DFT results

According to GGA-PBEsol, NbMoN2 (Imm2) (biaxially strained by -1.5% in the (001) plane) has an average volume per atom of 10.1 Å^3/atom.

According to r²SCAN+D3(BJ), Al4B4N7As (Pmm2) has an average volume per atom of 12.5 Å^3/atom.

At the GGA-PBEsol level, Sc3BTl (Pm-3m) shows an average volume per atom of 19.8 Å^3/atom. When it is measured, the volume is 18.47 Å³/atom (diffraction).

At the PET-MAD-S 1.6 (machine-learned potential) level, Ge3S2Se (P-3m1) shows an average volume per atom of 20.7 Å^3/atom.